Calculated properties

- B1 cadmium selenide, ε_biax = -1% in the (001) plane: DFT (PBEsol) crystal density 7.220 g/cm³, average nearest-neighbour interatomic distance 2.786 Å, minimum distance from Cd to its nearest neighbors 2.786 Å, longest Cd–X distance (X = first-shell neighbor) 2.836 Å, out-of-plane strain normal to (001) 0.801 % [experimental value: unstrained CdSe (cadmoselite, wurtzite type, P63mc): density 5.66 g/cm³ (X-ray density)]
- Ti3Zn2Al [P4/mmm]: r2SCAN meta-GGA E_form -0.3 eV per atom
- calcium oxide [P6₃/mmc, no. 194], (0001) in-plane biaxial strain of +1.5%, no out-of-plane cell relaxation: PET-MAD-S 1.6 (machine-learned potential) E(ε) − E(0) 5.166 meV atom⁻¹, mean in-plane normal stress in the tension-positive convention 3.913 GPa
- rubidium potassium oxide RbKO [F4̄3m, no. 216]: r2SCAN meta-GGA electron effective mass 0.39 m_e
- Fr2NbSeCl5 [I4mm], +3% uniaxial strain along [001]: r2SCAN meta-GGA lowest ω_opt(Γ) (< 0 if imaginary) 33.55 1/cm, average electronic part of the relative permittivity 3.175, static refractive index n(0) averaged over directions 1.782, refractive index difference ne − no 0.083
- magnesium cadmium zinc selenide MgCd₂Zn₂Se₅ [R3m, no. 160]: PET-MAD-S 1.6 (machine-learned potential) elastic tensor component C44 16.67 GPa, ν (Hill average) 0.330, vL (polycrystal) 3.973 km s⁻¹, shear sound speed (polycrystalline) 2.002 km s⁻¹, Debye temperature derived from elastic moduli 226.2 K
- intermetallic W₃Cr₅ [P4/mmm, no. 123]: PET-OMat-S (machine-learned potential) GH 115.7 GPa, Hill-averaged Young's modulus 301.3 GPa, elastic tensor component C11 448.6 GPa, elastic tensor component C12 147.3 GPa, elastic tensor component C13 158.5 GPa, elastic tensor component C33 452.4 GPa
- dizirconium carbide [R3̄m, no. 166]: HSEsol atomic volume 17 A^3/atom
- GaAl₃N₂P₂ [P3m1, no. 156], ε_biax = +4.5% in the (0001) plane: DFT (PBEsol) (remark: without LO-TO splitting) top zone-centre optical mode 673 1/cm
- intermetallic TaZr₃Mo₃Al [R3, no. 146]: DFT (PBEsol) (remark: without LO-TO splitting) top zone-centre optical mode 293 1/cm
- intermetallic LuCuIn₃ [I4mm, no. 107]: DFT (PBEsol) elastic tensor component C33 126.3 GPa, elastic tensor component C44 28.96 GPa, direction-averaged Drude plasma frequency 4.287 eV, bare in-plane plasma frequency ωp,ab 4.817 eV, ħω_p,c 2.955 eV, ρ0λ averaged over transport directions 23.37 10⁻¹⁶ Ω m²
- Pd3Al [P4/mbm]: vdW-DF3-opt2 E_form -0.6 eV per atom
- Sn4SiGe3 [Pmm2]: DFT (PBEsol) (remark: without LO-TO splitting) top zone-centre optical mode 329 1/cm
- calcium ruthenium trioxide [Cmcm, no. 63]: r2SCAN meta-GGA lowest ω_opt(Γ) (< 0 if imaginary) 91.58 1/cm, average linear CTE at 300 K 8.427 ppm/°C, heat-capacity-weighted average of the mode Grüneisen parameters at 300 K 1.500
- ruthenium monosilicide [P4/nmm, no. 129], lattice parameters set to PtSi values: DFT-LDA density of states N(E) averaged over approximately EF ± 0.2 eV 1.025 states/eV per atom, average Fermi velocity 2.265 10⁵ m/s, maximum atom-resolved spin moment 0.000 μB
- B-tantalum pentoxide, ε_biax = -1.5% in the (001) plane: PET-OMAD-S (machine-learned potential) atomic volume 12 A^3/atom [experimental value: unstrained Ta2O5 (Pmmm): volume 12.73 Å³/atom (diffraction)]
- intermetallic IrAgCu₂ [P4/mmm, no. 123], external pressure of 2.5 GPa: DFT (PBEsol) density of states N(E) averaged over approximately EF ± 0.2 eV 0.907 states/eV per atom, average Fermi velocity 3.485 10⁵ m/s
- silver indium selenide [R3̄m, no. 166], -1.5% strain applied along the [11̄00] axis: DFT (PBEsol) lowest ω_opt(Γ) (< 0 if imaginary) 49.70 1/cm
- CsCl-type NiMn, uniaxially strained by +4.5% along [111], zero transverse strain: r2SCAN meta-GGA lowest ω_opt(Γ) (< 0 if imaginary) 218.2 1/cm
- indium aluminum selenide InAlSe₃ [C2/m, no. 12], external pressure of 6 GPa: r2SCAN+D3(BJ) lowest ω_opt(Γ) (< 0 if imaginary) 42.35 1/cm
- Al₂SSe₂ [Cc, no. 9]: r2SCAN+D3(BJ) (remark: without LO-TO splitting) top zone-centre optical mode 496 1/cm
- magnesium cadmium telluride MgCd₂Te₃ [P3m1, no. 156]: HSE06 hybrid DFT atomic volume 35 A^3/atom
- hafnium monosilicide [Fm3̄m, no. 225]: HSE06 hybrid DFT (remark: doubtful: it includes the strain energy of another functional's geometry) E_form -0.6 eV per atom [experimental value: HfSi (Pnma): formation enthalpy -142 kJ/mol (298 K)]
- vanadium tin platinum selenide VSnPtSe₆ [Cm, no. 8]: DFT (PBEsol) net spin moment 0.1 Bohr magnetons per atom
- BaAlSn [P-6m2]: HSE06 hybrid DFT theoretical Eg 0.0 eV
- solid hydrogen peroxide (HO), external pressure of 4 GPa: vdW-DF-cx theoretical smallest direct gap 4.297 eV
- SnHfSi₂O₈ [P2/m, no. 10]: DFT (PBEsol) electron effective mass 0.50 m_e
- intermetallic Pd₈Ag [I4/mmm, no. 139]: r2SCAN+SOC density of states N(E) averaged over approximately EF ± 0.4 eV 1.523 states/eV per atom
- ordered Ge₀.₅Si₀.₅C [P6̄m2, no. 187]: PBEsol on HSE06 bands with spin–orbit coupling μh in the basal plane at 300 K 91.48 cm²/(V s), hole mobility μh along [001] at 300 K 13.28 cm²/(V s), hole mobility along the stress direction at 300 K 91.48 cm²/(V s), μp (⊥ stress, avg., 300 K) 52.38 cm²/(V s)
- strontium calcium cobalt germanide SrCaCo₄Ge₄ [Cmmm, no. 65]: DFT (PBEsol) atomic volume 16 A^3/atom
- ruthenium [Im3̄m, no. 229]: RPA@r2SCAN total energy relative to the hexagonal close-packed (A3) phase 556.4 meV atom⁻¹
- lutetium scandium boride LuSc₃B₈ [P6/mmm, no. 191]: HSE06 hybrid DFT Debye temperature derived from elastic moduli 930.7 K